Computed values

crystal; space group; system; theory; remark; result; lab value
CsK2Zn3As3; P63/mcm; element: K; harmonic phonons (PBEsol, with r2SCAN's Born charges); -; "lowest Γ-point optical phonon frequency (PBEsol, negative if imaginary) 35 cm^-1; GGA-PBEsol frequency of the top Gamma-point phonon excluding the LO shift 251 cm^-1; lowest phonon frequency at cell-doubling q-points (PBEsol, negative if imaginary) 25 cm^-1; largest imaginary phonon frequency from PBEsol (shown as negative, 0 if none) 0 cm^-1; upper edge of the PBEsol phonon spectrum 266 cm^-1; average phonon frequency (PBEsol) 123 cm^-1"; -
rhombohedral Ca₂Ni₃F₁₂; R3̄; -; r2SCAN+U; -; V/N 12.7 Å3/atom; -
cubic Ca₃SbCl₃; Pm3̄m; -; G0W0 from HSE06; -; "min. E_g^dir (G0W0, HSE06 start) 3.99 eV; E_g^dir − E_g (HSE06+G0W0) 0.00 eV"; -
B1 lead selenide; -; -; r2SCAN+rVV10; -; "density 8.21 g/cm³; ΔE vs. competing phases -358 meV per atom; E_coh per atom 3.57 eV atom⁻¹"; density = 8.15 g/cm³ (cubic), cohesive energy = 523 kJ/mol (heats of formation)
hexagonal Sm₃ZrBi₅; P6₃/mcm; -; r2SCAN meta-GGA; -; V/N 29.0 Å3/atom; -
tetragonal BaCuVS₄; P4/nbm; -; DFT (PBE); -; magnetic moment 0.00 μ_B/atom; -
cubic perovskite SrCoO3; Pm-3m; transition: Curie; PBE force theorem; -; "Curie–Weiss temperature from the magnetic force theorem 566 K; spin-wave bandwidth (magnetic force theorem) 339 meV"; -
triclinic Ba₂AgAlS₄; P1̄; -; r2SCAN+rVV10; -; magnetic moment 0.00 μ_B/atom; -
orthorhombic CsPO₃ (cesium metaphosphate); P2₁2₁2₁; gap: HSE06; the Bethe-Salpeter equation (on r2SCAN's bands); -; "lowest singlet exciton binding energy from the Bethe–Salpeter equation 1.168 eV; ΔE_ST 245.9 meV"; -
monoclinic LaScOSe₂; P2₁/m; start: r²SCAN; GW (G0W0 from r2SCAN); -; calculated energy band gap 3.03 eV; -
hexagonal Ti₂CrB₆; P6/mmm; -; r2SCAN meta-GGA; -; ΔH_f -0.85 eV atom⁻¹; -
monoclinic VReSi₂As₂; P2₁/m; ISPIN = 1; r2SCAN meta-GGA; -; V/N 15.3 Å3/atom; -
orthorhombic ScCoIn₂; Cmcm; ISPIN = 1; r2SCAN meta-GGA; -; "density 7.32 g/cm³; E_coh per atom 3.62 eV atom⁻¹; Fermi-level density of states 0.638 per eV per atom"; -
orthorhombic K₂Ag₂SiS₄; Ibam; -; r2SCAN+rVV10; -; magnetic moment 0.00 μ_B/atom; -
monoclinic Si₃O₄F₄; C2; -; r2SCAN meta-GGA; -; ΔH_f -3.19 eV atom⁻¹; -
rhombohedral Ba₂SrV₂O₈; R3̄m; -; r2SCAN meta-GGA; -; calculated E_g^dir 4.34 eV; -
orthorhombic SrCuCrF₇; Imma; -; r2SCAN meta-GGA; -; "largest altermagnetic band splitting 0.25 eV; avg. altermagnetic splitting ΔE_avg 0.055 eV; E(lowest non-altermagnetic order) − E(lowest altermagnetic order) 0.3 meV per magnetic atom"; -
Al2Si3O8F2; P1; -; r2SCAN meta-GGA; -; calculated energy band gap 6.49 eV; -
orthorhombic GdLuO₃; Pnma; -; r2SCAN meta-GGA; -; "density 9.19 g/cm³; ΔE vs. competing phases 46 meV per atom; E_coh per atom 7.12 eV atom⁻¹"; -
orthorhombic Be₃N₂ (beryllium nitride); Pnma; -; a learned potential, on a structure that the potential relaxed and DFT didn't; -; "volume of the MLFF-optimized structure without DFT optimization 6.87 Å3/atom; formation energy from a machine-learning potential on its own relaxed structure without DFT relaxation -1.162 eV atom⁻¹; MLIP energy above competing phases (MLIP-relaxed structure, no DFT relaxation) 65 meV per atom"; "Be3N2 (Ia-3): volume = 6.75 Å³/atom (diffraction); Be3N2 (α, cubic, Ia-3): formation enthalpy = -1.219 eV/atom (298 K)"
cubic K₂NaInF₆; Fm3̄m; -; DFT (PBE); -; V/N 16.6 Å3/atom; -
orthorhombic Ag₂CuAsS₄; Pmn2₁; -; r2SCAN meta-GGA; -; ΔH_f -0.18 eV atom⁻¹; -
cubic Bi₂Mn₂O₇; Fd3̄m; -; r2SCAN+U; -; magnetic moment 0.00 μ_B/atom; -
rhombohedral Ti₂CN; R3̄m; -; r2SCAN meta-GGA; -; "density 5.16 g/cm³; ΔE vs. competing phases 1 meV per atom; E_coh per atom 6.94 eV atom⁻¹; Fermi-level density of states 0.33 per eV per atom"; -
orthorhombic PbV₃O₆(PO₄); Pna2₁; -; r2SCAN+U; the magnetic order is undecided; magnetic moment 0.13 μ_B/atom; -
monoclinic erbium nickelate; -; -; r2SCAN+U; 4f moments left out; "max. atomic moment 1.48 μ_B; magnetization 0.22 T; energy of the lowest non-ferromagnetic order relative to the ferromagnetic state 27 meV per magnetic atom"; -
AcCdTl; P63mc; -; DFT (PBE); -; magnetic moment 0.00 μ_B/atom; -
trigonal CsGeBr₂Cl; P3m1; -; r2SCAN+rVV10; -; magnetic moment 0.00 μ_B/atom; -
NaFe4S4; Cmmm; -; DFT-LDA; -; ΔH_f -0.71 eV atom⁻¹; -
monoclinic Al₂Te₅; C2/m; -; r2SCAN+rVV10; -; calculated energy band gap 1.17 eV; -
hexagonal Fe₆ZnGa; P6̄m2; -; r2SCAN meta-GGA; -; "max. atomic moment 2.66 μ_B; magnetization 1.81 T; absolute spin polarisation at the Fermi level 58 %; energy of the lowest non-ferromagnetic order relative to the ferromagnetic state 58 meV per magnetic atom"; -
orthorhombic ordered Na₀.₇₅Li₀.₂₅; Cmmm; -; r2SCAN meta-GGA; -; magnetic moment 0.00 μ_B/atom; -